* MoReSn₂S₈ [P3m1], uniaxially strained by -1.2% along [112̄0]: PBE+D3(BJ) calculated VBM–CBM gap 0.0 eV
* Ni₃Al₄ [C2/m]: DFT (LDA) (remark: doubtful: it includes the strain energy of another functional's geometry) formation energy per atom -0.4 eV/atom
* LaYNb₂O₈ [C2]: HSEsol calculated VBM–CBM gap 5.3 eV
* Sb2SSeI2 [P21/m], -2.4% uniaxial strain along [001], other dimensions held: PET-MAD-S 1.6+D3(BJ) (machine-learned potential) energy relative to the unstrained structure 1.654 meV atom⁻¹, axial stress under uniaxial loading (tensile positive) -0.745 GPa
* anatase TiO₂, (100)-plane biaxial strain: +1.6%, cell clamped out of plane: mBJ effective mass of electrons 0.90 m0; vs observed: unstrained TiO2 (anatase, I41/amd): electron mass = 1 m_e (smallest effective mass, slightly oxygen-deficient)
* Ge3C [P-3m1]: AM05 mean atomic volume 17 Å³ per atom
* TiWRu₂ [P4/mmm]: DFT-PBE cell parameter a 2.985 Å, unit-cell parameter c 6.633 Å, crystallographic density Dx 12.19 g cm⁻³, mean nearest-neighbor separation 2.652 Å
* Ba₂InSbSe₅ [Cmc2₁], biaxial ε∥ = +1.5%, (001) plane: DFT (LDA) cell parameter a 4.321 Å, b 19.04 Å, unit-cell parameter c 12.67 Å, crystallographic density Dx 5.774 g cm⁻³, mean nearest-neighbor separation 2.769 Å, minimum first-shell distance around Ba 3.235 Å; vs observed: Ba2InSbSe5 (Cmc21): a = 4.305, b = 18.968, c = 13.034 Å (153 K, X-ray diffraction, on the paper's own axes); unstrained Ba2InSbSe5 (orthorhombic): density = 5.65 g/cm³ (153 K, calculated from X-ray cell)
* TaNiAl₂ [I4/mmm]: DFT-PBE mean atomic volume 15 Å³ per atom
* trigonal FePO₄, biaxial ε∥ = -0.5%, (112̄0) plane: DFT-PBEsol (remark: not the ground state) lattice strain perpendicular to the (112̄0) planes 0.224 %
* SnGe₃SeTe₃ [Cm], biaxial ε∥ = -1%, (001) plane: SevenNet-0 (machine-learned potential) mean atomic volume 28 Å³ per atom
* wurtzite SiGe [P63mc]: PBE+SOC calculated Eg^dir 0.293 eV